Calculated properties

GeC5 in P3m1, No. 156 was studied in r2SCAN, where its volumetric mass density equals 4.776 g cm⁻³, its mean distance to the closest neighbouring atom equals 1.594 Å, its cell parameter a equals 2.780 Å, its cell length c equals 6.891 Å and its Ge-site bond length averaged over the 4 nearest neighbours equals 1.858 Å. LiPbI3 in Pm-3m was studied in PET-OMAD-S (machine-learned potential), where its shear modulus (VRH average) equals 5.30 GPa, its Young's modulus E in the Hill approximation equals 14.42 GPa, its stiffness matrix element C11 equals 43.94 GPa, its stiffness matrix element C12 equals 3.84 GPa, its stiffness matrix element C44 equals 1.17 GPa and its Poisson's ratio (Voigt–Reuss–Hill average) equals 0.360. CoAg in P-6m2 was studied in PBEsol, where its electronic DOS in a window of about ±0.2 eV centered on the Fermi energy equals 1.141 states/eV per atom, its Fermi-surface average of v_F equals 3.087 10⁵ m/s, its spin polarization P close to the Fermi level equals -72.78 % and its maximum local spin moment equals 1.789 μB. A two-dimensional (2D) nanosheet of cadmium oxide (on the lattice of SnO) was studied in PBEsol, where its VBM depth below vacuum equals 5.47 eV. Ti2CN in P-3m1, No. 164 was studied in LAK, where its electronic DOS in a window of about ±0.4 eV centered on the Fermi energy equals 0.273 states/eV per atom. Within PET-OMat-S (machine-learned potential), cobalt aluminide in Pm-3m, No. 221 (on the lattice of CoSi) (remark: without LO-TO splitting) is found to have a highest Γ-point phonon frequency of 370 cm^-1. Within HSE06+D3(BJ), cubic cesium lead chloride in Pm-3m, No. 221 is found to have a theoretical band-gap energy of 2.91 eV. cubic PbZrO3 in Pm-3m was studied in PBE, where its theoretical band-gap energy equals 2.31 eV. Within PET-OMat-S+D3(BJ) (machine-learned potential), zincblende indium phosphide (-2% biaxial strain in the (001) plane) is found to have a volume of 25.1 A^3/atom. As measured, unstrained InP (F-43m) has a volume of 25.41 Å³/atom (diffraction). Within PW91, Al4Ga3N5As2 in R3m, No. 160 is found to have a formation enthalpy of -0.90 eV/atom. Within MEAM (force field), hcp iron (+1% biaxial strain in the (0001) plane) (remark: without LO-TO splitting) is found to have a highest Γ-point phonon frequency of 258 cm^-1. Within PET-OMat-S (machine-learned potential), Ba3ReH7 in P63/mmc is found to have a volume of 18.6 A^3/atom.